Computed values

lutetium nickel borocarbide (LuNi2B2C) (space group I4/mmm, #139)
functional: optB88-vdW
longitudinal speed of sound: 5.82 km/s
transverse speed of sound: 2.95 km/s
Debye temperature: 442 K
experiment: Debye temperature 360 K (calorimetric, specific heat)